At the DFT (r2SCAN) level, Nb2CuC (P63/mmc) shows an rms Fermi velocity of 3.95 10⁵ m/s. According to r2SCAN+rVV10, K3Sb (P63/mmc) has a ρ of 2.36 g/cc, a decomposition energy ΔE_d (compound minus competing phases) of -67 meV/atom and an atomisation energy per atom of 1.94 eV per atom. In the lab, it shows a density of 2.35 g/cm³ (hexagonal, calculated density). At the r2SCAN+rVV10, from the optical spectrum level, NaCuTe2 (P4/nmm) shows a free-carrier plasma frequency ω_p of 5.35 eV. At the r2SCAN+rVV10 level, NaHf2S4 (P2/m) shows a volume of 21.7 Å^3/atom. At the r2SCAN, averaged at 300 K level, KLiHgS2 (P3m1) shows an average effective mass of holes of 1.17 mₑ. At the DFT (r2SCAN) level, SrAl3Si (P4/mmm) shows a ρ of 3.08 g/cc, a decomposition energy ΔE_d (compound minus competing phases) of 61 meV/atom, an atomisation energy per atom of 3.70 eV per atom and a D(E_F) of 0.39 per eV per atom. At the r2SCAN+rVV10 level, beta-SbBr3 shows a ρ of 4.51 g/cc and an atomisation energy per atom of 2.47 eV per atom. Measurements on SbBr3 (phase not stated) find a density of 4.35 g/cm³ (298 K) and a cohesive energy of 2.25 eV per atom (heats of formation). According to DFT (r2SCAN), RbCuTiTe3 (C2221) has a formation energy per atom of -0.81 eV per atom. At the DFT (PBEsol) level, Y2ZnGe2 (P4/mbm) shows an average linear CTE at room temperature from full quasi-harmonic PBEsol calculations of 16.4 ppm/°C, a fraction of the positive thermal expansion canceled by negative-Grüneisen modes at room temperature (PBEsol) of 0.0 % and a mismatch in average coefficient of linear thermal expansion (CLTE) at room temperature against a reference of 21 × 10⁻⁶/K (PBEsol) of 6.1 ppm/°C. At the DFT (r2SCAN) level, MgScAlO4 (R3m) (remark: without LO-TO splitting) shows a highest phonon wavenumber at q = 0 (without LO–TO splitting) of 735 1/cm. Experimentally, MgScAlO4 (alloy, R-3m) has a highest zone-centre phonon of 840 cm⁻¹ (polarised Raman scattering). According to Boltzmann equation in PET-OMAD, on a structure that the potential relaxed and DFT didn't, InGaO3 (R-3) (temperature: 300) has a Tr(κ_L)/3 at room temperature (BTE, ML interatomic potential) of 10.44 W/m·K, a largest eigenvalue of the κ_l tensor at room temperature (MLIP + BTE) of 11.16 W/m·K, a lattice contribution to the thermal conductivity at room temperature, minimized over direction (Boltzmann equation, ML interatomic potential) of 10.08 W/m·K, a max-to-min anisotropy ratio of the phonon thermal conductivity at room temperature from BTE calculations with a machine-learned force field of 1.11, an average isotopically pure lattice thermal conductivity at room temperature (BTE, machine-learning potential) of 10.47 W/m·K and a MLIP-BTE average phonon linewidth normalized by frequency at room temperature of 2.2 %. According to DFT (r2SCAN), Sc5Pt2 (C2/c) has a spin polarization of the current (negative for minority spin) of 0.0 %, a min. plasma freq. over all directions of 1.63 eV, a maximum plasma frequency over all directions of 1.91 eV, a product of bulk resistivity and electron mean free path of 24.3 10⁻¹⁶ Ω m², a resistivity–mean free path product along the most favorable axis of 22.6 10⁻¹⁶ Ω m² and a ρλ along the worst axis of 27.9 10⁻¹⁶ Ω m². According to DFT (r2SCAN), V2Re2NiBe7 (P-3m1) has a volume of 9.9 Å^3/atom. At the r2SCAN+rVV10 level, CaCdI4 (P2/m) shows a maximum eigenvalue of the hole effective-mass tensor of 4.98 mₑ, a vertical energy spacing from the valence band edge to the next band below of 0.14 eV, a smallest splitting between the lowest and next conduction bands near the conduction band minimum of 1.47 eV, a closest approach in energy of the top valence band to the next lower band around the VBM of 0.00 eV, a minimum in-plane m_e* of 0.37 mₑ and an in-plane m*_e,max/m*_e,min of 1.6. At the DFT (r2SCAN) level, Rb2ZrV2O8 (P-3) shows a volume of 19.1 Å^3/atom. According to DFT (r2SCAN), PdAu2Hg (P4/mmm) has an intrinsic resistivity at 300 K of 6.0 uOhm cm.